Simulation summary

formula; symmetry; system; theory; remark; result; experimental value
TiTaAl2; P3m1; -; r²SCAN; -; electronic density of states near the Fermi level (within about 0.4 eV) 0.759 states/eV per atom; -
NbP; I41md; -; GGA-PBE; without LO-TO splitting; top zone-centre optical mode 380 1/cm; highest zone-centre phonon = 389.2 cm⁻¹ (non-centrosymmetric body-centred tetragonal (NbAs type), single crystal, 300 K, polarized micro-Raman)
SnGeC14; P-4m2; at 16 GPa; GGA-PBE; -; "a 5.484 Å; length of lattice vector c 3.883 Å; mass per unit volume 5.111 g/cm³; average nearest-neighbor distance ⟨d_NN⟩ 1.646 Å; min. Sn–1NN distance 1.922 Å; d_max from Sn to its first coordination shell 1.922 Å"; -
CdHgSTe; Pmm2; +2% biaxial strain in the (001) plane, other dimensions held; r²SCAN; -; "average nearest-neighbor distance ⟨d_NN⟩ 2.686 Å; min. Cd–1NN distance 2.621 Å; d_max from Cd to its first coordination shell 2.847 Å"; -
cubic TiH2; -; -; PET-OMat-S (machine-learned potential); -; volume 7 Å³/atom; volume = 7.25 Å³/atom (diffraction)
SnZrWSe6; P3m1; under 4 GPa pressure; PBE+rVV10L; -; computed band gap 0.0 eV; -
LiNiAlF6; P321; -; PBE+U; -; magnetic moment per atom 0.2 μB per atom; -
YbTlSSe; R3m; -; GGA-PBE; doubtful; "electronic density of states near the Fermi level (within about 0.2 eV) 0.648 states/eV per atom; mean carrier speed at the Fermi energy 2.730 10⁵ m/s"; -
4H-ZnS; -; initialized in form 2 of P63mc; HSE; -; computed band gap 3.5 eV; band gap = 3.85 eV (4H)
MoReS4; -; 2D sheet; GGA-PBEsol; -; "a 5.370 Å; lattice parameter b 6.303 Å; average nearest-neighbor distance ⟨d_NN⟩ 2.369 Å; distance between the outermost atomic planes 3.276 Å"; -
CuInCl4; R-3m; -; MACE-MPA-0 (machine-learned potential); -; lowest zone-center optical phonon frequency (negative if imaginary) -99.21 1/cm; -
CuSbTe2; R-3m; -; LDA (VWN); -; "electronic density of states near the Fermi level (within about 0.2 eV) 0.344 states/eV per atom; mean carrier speed at the Fermi energy 8.662 10⁵ m/s"; -